Simulation summary

* CdZnTe2 (R3m), -3% biaxial strain in the (0001) plane: PET-OMat-S (machine-learned potential) energy relative to the unstrained structure 14.41 meV atom⁻¹, mean in-plane normal stress in the tension-positive convention -2.407 GPa
* C<sub>34</sub>H<sub>44</sub> (P-1, triclinic), pressure: 1.5 GPa: HISS (remark: doubtful) hole conductivity effective mass (directional harmonic mean) 5.330 mₑ
* Pb2LaTaO6 (R-3): PBEsol lowest zone-center optical phonon frequency (negative if imaginary) 56.40 cm-1
* C12H18Cd2Cl4N6S2 (P-1): HSE06+D3 calculated VBM–CBM gap 4.3 eV
* La4Ir3Ge (Pmm2), at 3 GPa: PBEsol atomic volume 23 Å³/atom
* Ti2Si2MoC5 (P3m1), P3m1 order with 12% unlike pairs: PET-MAD-S 1.6 (machine-learned potential) C<sub>44</sub> 69.45 GPa, highest Γ-point phonon frequency of the simulation cell 831.3 cm-1, E − E(P3m1 order, 25% unlike pairs) -1.785 meV atom⁻¹, ν<sub>VRH</sub> 0.299, longitudinal sound speed in the polycrystalline material 8.355 km/s, transverse acoustic velocity v<sub>T</sub> in polycrystalline form 4.470 km/s
* SnZnCl<sub>6</sub> (R-3, rhombohedral), -1.5% biaxial strain parallel to (0001): TASK calculated minimum direct band gap 3.142 eV
* BiAlCd<sub>2</sub>O<sub>6</sub> (R3, rhombohedral), keeping the Cd<sub>2</sub>GaBiO<sub>6</sub> lattice: HSE06 calculated minimum direct band gap 1.656 eV
* tungsten carbide (WC) (Fm-3m, cubic), keeping the TaC lattice: PBEsol (remark: without LO-TO splitting) highest phonon wavenumber at q = 0 (without LO–TO splitting) 326 cm-1
* In<sub>2</sub>NiCu<sub>2</sub>Ag<sub>3</sub> (R3m, rhombohedral): r²SCAN formation energy from the elements 0.0 eV/atom
* NbSi<sub>3</sub>C<sub>4</sub> (R3m, rhombohedral): HSE06 mean density of states in a window of roughly ±0.2 eV centred on E<sub>F</sub> 0.258 states/eV per atom
* InGd<sub>2</sub>O<sub>2</sub> (I4/mmm, tetragonal): PBEsol formation energy from the elements -2.5 eV/atom
* zinc selenide (ZnSe) (R3m, rhombohedral): r²SCAN hole conductivity effective mass (directional harmonic mean) 0.337 mₑ, Hill shear modulus 29.68 GPa, polycrystalline Young's modulus (Hill) 77.30 GPa, C<sub>11</sub> 107.8 GPa, C<sub>12</sub> 48.77 GPa [lab value: ZnSe (F-43m): shear modulus = 29.1 GPa, Young's modulus = 70 GPa (polycrystal, CVD); ZnSe (phase not stated): hole mass = 0.6 m_e (300 K, zincblende and wurtzite not distinguished)]
* Zn<sub>2</sub>SrK<sub>2</sub>S<sub>4</sub> (C2/m, monoclinic): PET-MAD-S 1.6 (machine-learned potential) atomic volume 26 Å³/atom
* CrB3 (R-3m): TM atomic volume 8 Å³/atom
* Pb4SnS3Se2 (I4/mmm), at 1 GPa: PBEsol atomic volume 26 Å³/atom
* Hf<sub>2</sub>BaSrO<sub>6</sub> (P4/mmm, tetragonal): r²SCAN volumetric mass density 7.965 g/cm^3, mean nearest-neighbor separation 2.229 angstrom, a 4.134 angstrom, c 8.268 angstrom, ⟨d<sub>NN</sub>⟩ (Ba site, 12-fold coordination) 2.948 angstrom
* manganese hexafluorotitanate (MnTiF<sub>6</sub>) (P-1, triclinic), -3% biaxial strain parallel to (010): HLE16 magnetic moment 0.0 μB per atom
* Cu<sub>2</sub>LuLaO<sub>4</sub> (P-3m1, trigonal): PBEsol C<sub>33</sub> 249.5 GPa, C<sub>44</sub> 10.67 GPa, ν<sub>VRH</sub> 0.392, longitudinal sound speed in the polycrystalline material 4.892 km/s, transverse acoustic velocity v<sub>T</sub> in polycrystalline form 2.065 km/s, Debye temperature Θ<sub>D</sub> from the average sound velocity 275.3 K
* RuTlRb<sub>2</sub>F<sub>6</sub> (Fm-3m, cubic): PBEsol formation energy from the elements -2.1 eV/atom
* Rh2CoGe (I4/mmm): PET-OMat-S (machine-learned potential) C<sub>44</sub> 93.06 GPa, ν<sub>VRH</sub> 0.352, longitudinal sound speed in the polycrystalline material 4.987 km/s, transverse acoustic velocity v<sub>T</sub> in polycrystalline form 2.383 km/s, Debye temperature Θ<sub>D</sub> from the average sound velocity 336.1 K
* SnAg<sub>2</sub>CaTe<sub>4</sub> (I-42m, tetragonal): r²SCAN atomic volume 36 Å³/atom
* Cu<sub>3</sub>Nb (Fm-3m, cubic): WC atomic volume 13 Å³/atom
* strontium molybdate (SrMoO<sub>4</sub>) (I4<sub>1</sub>/amd, tetragonal): r²SCAN C<sub>33</sub> 152.1 GPa, C<sub>44</sub> 22.72 GPa, ν<sub>VRH</sub> 0.346, longitudinal sound speed in the polycrystalline material 4.925 km/s, transverse acoustic velocity v<sub>T</sub> in polycrystalline form 2.388 km/s, Debye temperature Θ<sub>D</sub> from the average sound velocity 311.8 K [lab value: SrMoO4 (I41/a): Poisson's ratio = 0.278 (298 K, Hill average from single-crystal elastic constants, ultrasonic pulse), longitudinal speed of sound = 5.106 km/s (298 K, Hill average from single-crystal elastic constants, ultrasonic pulse), transverse speed of sound = 2.712 km/s (Hill average from single-crystal elastic constants, ultrasonic pulse); SrMoO4 (scheelite, I41/a): Debye temperature = 252 K (from elastic constants)]
* CdZr2Mo (P4/mmm): MS-B86bl mean density of states in a window of roughly ±0.2 eV centred on E<sub>F</sub> 0.840 states/eV per atom
* TiRb<sub>2</sub>Cl<sub>5</sub> (P4/mmm, tetragonal): r²SCAN formation energy from the elements -2.1 eV/atom
* manganese aluminum (MnAl) (Pm-3m, cubic): rSCAN magnetic moment 1.6 μB per atom
* delta-gallium selenide, [1-100]–[11-20] shear strain: +4.5%: PBEsol+D3 calculated VBM–CBM gap 0.9 eV [lab value: GaSe (P63mc): band gap = 2.3 eV (film, 3 layers, 77 K, scanning tunnelling spectroscopy)]
* W3Mo2Ru3 (Pm), at 15 GPa: PBEsol mean density of states in a window of roughly ±0.2 eV centred on E<sub>F</sub> 0.948 states/eV per atom
* SnRhTiLi (F-43m, cubic), keeping the LiZrRhSn lattice: PBEsol electron effective mass 0.95 mₑ
* Al<sub>2</sub>Cu<sub>2</sub>Co (Imm2, orthorhombic): PBEsol atomic volume 12 Å³/atom
* Ca2Al2S2Se3 (P-3m1): r²SCAN+D3(BJ) atomic volume 24 Å³/atom